{"formula": "monoclinic CuZnAuSiSe₂S₂", "sg": "P2₁, no. 4", "xc": "HSE06", "theoretical band gap [eV]": 2.33}
{"formula": "triclinic YWN₂", "sg": "P1̄, no. 2", "xc": "HSE06", "theoretical band gap [eV]": 0.36}
{"formula": "orthorhombic Ag₂GeS₃", "sg": "Cmc2₁, no. 36", "xc": "HSE06", "theoretical band gap [eV]": 1.63, "expt.": "band gap = 1.98 eV (optical absorption edge)"}
{"formula": "rhombohedral KNa₂Au₃Bi₂", "sg": "R3̄m, no. 166", "case": "spin-paired calculation", "xc": "r2SCAN+rVV10", "theoretical band gap [eV]": 0.00}